Computed values

ThSc$_3$As$_4$ (space group Pm$\bar{3}$m), Ta$_\text{Th}$, on 1 of 4 sublattice sites by r2SCAN meta-GGA -> substitution energy 1.7 eV
Bi$_2$Te$_2$Se, 2D sheet by TPSS -> electron affinity 4.6 eV
ScInN2 (space group R-3m), (11-20) surface, 4.9 Å film by PET-OMat-S (machine-learned potential) -> surface energy 2.0 J/m²
MgZnSiO$_4$ (space group I2$_1$2$_1$2$_1$) by DFT (PBEsol) -> mean electron mass 0.37 electron masses
YB2, (11-20) film, about 12 Å thick by DFT (PBEsol) -> work function 3.0 eV
ordered Mg$_{0.25}$Zn$_{0.75}$O (space group P3m1), V$_\text{O}^{0}$ (site 1 of 4), 32-atom supercell, referenced to the pure elements by MACE-MPA-0+D3(BJ) (machine-learned potential) -> defect formation energy 5.0 eV
wurtzite cadmium telluride (space group P6$_3$mc) by HSE06 hybrid DFT -> calculated widest gap near the Fermi level 1.554 eV, calculated gap between filled and empty levels 1.554 eV [expt.: CdTe (P63mc): band gap = 1.47 eV (film, UV-Vis absorption)]
In$_5$AlAs$_6$ (space group P1), P$_\text{As}$ (site 4 of 6), on 1 of 12 sublattice sites by r2SCAN meta-GGA -> lattice constant a 4.255 Å, lattice constant b 7.371 Å, lattice constant c 11.25 Å, mean distance from the doped site to its 4 nearest neighbours 2.545 Å, change in volume per atom -0.828 %
CSi$_{11}$ (space group C2) by GFN1-xTB (tight binding) (remark: doubtful) -> mean electron mass 0.52 electron masses
Ti2SnGeO8 (space group Immm) by DFT (PBEsol) -> volume 11 Å³ per atom
ZrSi4GeN8 (space group I-4) by LAK (remark: doubtful) -> hole mass (harmonic mean over directions) 2.219 m_e
sodium hexafluorophosphate (NaPF$_6$) (space group Fm$\bar{3}$m), (0 0 1) facet, thickness t = 11.7 Å by DFT (PBEsol) -> surface energy 0.1 J/m²
MgNiH$_2$ (space group P4/mmm), V$_\text{Mg}^{0}$, biaxial ε$_∥$ = +1%, (001) plane in the ordered lattice's basis, cell size 32 atoms, μ$_i$ at pure-element values by MACE-MPA-0 (machine-learned potential) -> defect formation energy 1.0 eV
Zr$_2$CN (space group P4/mmm), (1 1 0) facet, thickness t = 13.8 Å by PW91 (remark: doubtful: it includes the strain energy of another functional's geometry) -> surface energy 1.4 J/m²
In$_5$P$_3$Bi$_2$ (space group I$\bar{4}$m2) by DFT (PBEsol) -> calculated band gap 0.0 eV
RuNi, (100)-oriented film, t$_{film}$ ≈ 8 Å, surface ∥ parent {111}_cubic, outermost Ni → Co by revPBE -> density of states within about 0.2 eV of the Fermi level 1.393 states/eV per atom, spin polarisation near the Fermi level -21.65 %, largest spin moment on one atom 1.484 μB
LaPdGa$_3$ (space group I$\bar{4}$m2), V$_\text{Pd}^{0}$, simulation box of 25 atoms by DFT (PBE) -> density of states within about 0.4 eV of the Fermi level 0.391 states/eV per atom
ordered Hf$_{0.5}$Zr$_{0.5}$S$_2$ (space group C2/m), Bi$_\text{Zr}$, Bi doping level: 25% by HSE06 hybrid DFT (remark: doubtful: the moment doesn't fit the electron count, so bands are partly filled on this k-mesh) -> calculated widest gap near the Fermi level 1.141 eV, calculated gap between filled and empty levels 0.000 eV, net spin moment of the cell 0.500 μB, largest spin moment on one atom 0.058 μB
MoReS4 (space group Pm), sheet, 1 layer by PBE+D3(BJ) -> cleavage energy 0.6 J/m²
antimony selenide (Sb$_2$Se$_3$) (space group Pnma), 2D sheet, number of layers: 3 by DFT-LDA -> ionization potential 5.1 eV [expt.: Sb2Se3 (orthorhombic, Pbnm setting, Pnma): ionisation energy = 5.13 eV ((100) face, XPS valence band edge and secondary electron cut-off)]
hafnium ditelluride (HfTe$_2$) (space group P$\bar{3}$m1), 2D sheet, 1 ML by DFT-LDA -> cleavage energy 0.3 J/m²
AuIn$_2$Sn$_2$ (space group C2/m), (0 0 1) facet, thickness t = 12.7 Å by PET-OMAD-S (machine-learned potential) -> surface energy 0.4 J/m²
Na6LiAgS4 (space group P-1), neutral S vacancy (next to 1 Ag), 24-atom cell by DFT (PBEsol) -> largest shift of a host atom 0.385 Å
In$_2$GaAlP$_4$ (space group R3m), P$_\text{Ga}^{0}$, 32-atom supercell, referenced to the pure elements by PET-OMat-S (machine-learned potential) -> defect formation energy 2.2 eV
ScIn$_3$O$_6$ (space group R3), V$_\text{In}^{0}$ (site 3 of 3), 30-atom supercell, referenced to the pure elements by SevenNet-0 (machine-learned potential) -> defect formation energy 7.8 eV
TiPdZn2 (space group P4/mmm) by DFT (PBEsol) -> energy of formation -0.4 eV per atom
15R-zinc sulfide, (11$\bar{2}$0) facet, thickness t = 5.8 Å by DFT (PBE) -> surface energy 0.4 J/m²
HfWN (space group P31m), neutral N vacancy (site 1 of 2), 27-atom cell by DFT-LDA -> density of states within about 0.4 eV of the Fermi level 0.418 states/eV per atom
CuPt-ordered In$_{0.5}$Ga$_{0.5}$Sb (space group R3m), V$_\text{In}^{0}$, 28-atom supercell, referenced to the pure elements by DFT (PBE) -> defect formation energy 2.1 eV
HfNi$_3$ (space group R$\bar{3}$m) by DFT (PBEsol) -> volume 12 Å³ per atom
Fe$_5$Co$_4$Ni (space group P4/mmm) by DFT (PBEsol) -> net moment 2.1 μB per atom [expt.: Fe5Co4Ni (alloy, Im-3m): saturation moment per atom = 2.126 μB (300 K, VSM saturation at room temperature)]
InGaS2, sheet by r2SCAN meta-GGA -> electron affinity 4.3 eV